Formula & Symmetry & System & Method & Remark & Result & experiment \\
\hline
Sr2CoZnO2Se2 & P3m1 & -1.5% uniaxial strain along [11-20], other dimensions held & CHGNet 0.3.0+D3(BJ) (machine-learned potential) & not the ground state & E$_{strain}$ 1.094 meV/atom; stress along the uniaxial loading direction (positive for tension) -1.181 GPa & - \\
tetragonal ZrZnGa$_2$ & P4/mmm, tetragonal & at 1.5 GPa & HSE12s+SOC & - & computed bandgap 0.00 eV & - \\
tetragonal Ta$_4$WCr & P4/mmm, tetragonal & - & DFT-r2SCAN & - & DOS within ~0.2 eV of E$_F$ 1.027 states/eV per atom & - \\
rhombohedral LuZnPO & R-3m, rhombohedral & - & PBEsol+D3(BJ) & doubtful: it includes the strain energy of another functional's geometry & ΔH$_f$ -1.89 eV/atom & - \\
cubic GeSi$_5$N$_8$ & F-43m, cubic & +1.6% uniaxial strain along [111] & DFT-PBEsol & - & volume per atom 8.6 Å3/atom & - \\
orthorhombic Rb$_3$AuI$_2$ & Immm, orthorhombic & - & DFT-HSE06 & - & computed bandgap 3.88 eV & - \\
tetragonal TiCo$_2$Ni & P4/mmm, tetragonal & - & MACE-MPA-0 (machine-learned potential) & - & G$_H$ 114.8 GPa; E$_{Hill}$ 292.2 GPa; C11 324.7 GPa; C12 151.7 GPa; C13 169.6 GPa; C33 301.3 GPa & - \\
cubic Hf$_3$ZrCN$_3$ & Pm-3m, cubic & -0.8% biaxial strain in the (110) plane & DFT-r2SCAN & without LO-TO splitting & highest phonon wavenumber at q = 0 (without LO–TO splitting) 587 cm^-1 & - \\
cubic ZrSi & Pm-3m, cubic & - & WC & - & DOS within ~0.2 eV of E$_F$ 1.429 states/eV per atom; mean Fermi velocity ⟨v$_F$⟩ 3.145 10⁵ m/s & - \\
Sr6Sb2AsBr3 & C2/m & - & DFT-r2SCAN & - & m$_h$* (harmonic average over directions) 0.667 m₀; maximum phonon frequency at Γ (simulation cell) 157.8 cm^-1; excess enthalpy over a mechanical mixture of R-3m Sr$_2$SbBr and R-3m Sr$_2$AsBr 3.403 meV/atom & - \\
cubic WFeCoSi & F-43m, cubic & on the lattice of NbFeCoSi & DFT-HSE06 & - & DOS within ~0.2 eV of E$_F$ 0.315 states/eV per atom; degree of spin polarisation around E$_F$ 82.66 %; largest local spin magnetic moment μ$_{spin}$ 1.892 μ_B & - \\
Ga3Al2As4Sb & R3m & on the lattice of Ga3Al2P4Sb & PBEsol+D3(BJ) & - & computed bandgap 0.25 eV & - \\
cubic MnCo$_2$Sn & Fm-3m, cubic & +3.38% shear strain between [110] and [001] & DFT-HSE06 & - & computed bandgap 0.00 eV & - \\
NbWAsP & Imm2 & - & PBEsol+DMFT & - & largest lasting magnetic moment of any d shell in the paramagnetic regime 0.068 μ_B; maximum short-time (τ = 0) d-shell moment 1.721 μ_B; quasiparticle mass renormalization 1.046 & - \\
PbZn3Se2Te2 & R3m & - & DFT (LDA) & - & computed bandgap 0.43 eV & - \\
monoclinic Fe$_3$RuPt$_8$ & C2/m, monoclinic & - & PBEsol+DMFT & not the ground state & largest lasting magnetic moment of any d shell in the paramagnetic regime 2.728 μ_B; maximum short-time (τ = 0) d-shell moment 2.925 μ_B & - \\
tetragonal Ta$_4$CoSi & I422, tetragonal & +1.6% uniaxial strain along [110], other dimensions held & r2SCAN+rVV10 & - & computed bandgap 0.00 eV & - \\
tetragonal Ti$_3$NiRh$_2$ & P4/mmm, tetragonal & on the lattice of Ti3IrRh2 & HISS & - & computed bandgap 0.00 eV & - \\
monoclinic Ga$_3$AlSb$_4$ & Pm, monoclinic & - & HISS & - & computed direct band gap 1.074 eV & - \\
hexagonal KScPo$_2$ & P6$_3$/mmc, hexagonal & - & DFT-PBEsol & doubtful & orientationally averaged electronic relative permittivity ε$_r$,∞ 10.46; mean long-wavelength refractive index 3.234 & - \\
tetragonal Hf$_2$Co$_4$AgAu & I4/mmm, tetragonal & - & DFT-PBEsol & - & K$_0$ 198 GPa & - \\
monoclinic Nb$_4$Cu & C2/m, monoclinic & - & DFT-r2SCAN & - & minimum optical phonon frequency ω$_{min}$ at the Γ point (imaginary modes negative) 84.52 cm^-1 & - \\
rhombohedral KAsTe$_2$ & R3m, rhombohedral & - & DFT-r2SCAN & - & volume per atom 32.5 Å3/atom & - \\
monoclinic Cd$_5$ZnSeS$_3$Te$_2$ & Cm, monoclinic & -1% biaxial strain in the (010) plane & DFT-HSE06 & - & computed bandgap 1.46 eV & - \\
rhombohedral B$_5$P$_2$As$_2$Sb & R3m, rhombohedral & - & GFN1-xTB (tight binding) & - & computed direct band gap 1.480 eV & - \\
tetragonal LuGeS & P4/nmm, tetragonal & - & DFT-r2SCAN & - & ΔH$_f$ -1.45 eV/atom & - \\
orthorhombic SrMgHfPt$_2$ & F222, orthorhombic & - & DFT-r2SCAN & - & volume per atom 22.5 Å3/atom & - \\
rhombohedral Ag$_3$TeF & R3, rhombohedral & - & r2SCAN+D3(BJ) & - & m$_h$* (harmonic average over directions) 0.501 m₀ & - \\
Mg4Pt3AuGa2 & C2 & - & DFT-PBEsol & - & DOS within ~0.4 eV of E$_F$ 0.314 states/eV per atom & - \\
SiO2 & Pna21 & - & DFT (LDA) & - & volume per atom 14.4 Å3/atom & SiO2 (P3121): volume 12.58 Å³/atom (diffraction) \\
SnSi3 & P-3m1 & at 4.5 GPa & DFT-r2SCAN & - & relative volume variation -5.101 % & - \\
monoclinic Rb$_2$CaPbO$_4$ & P2/m, monoclinic & - & DFT-PBEsol & doubtful & orientationally averaged electronic relative permittivity ε$_r$,∞ 4.375; mean long-wavelength refractive index 2.092 & - \\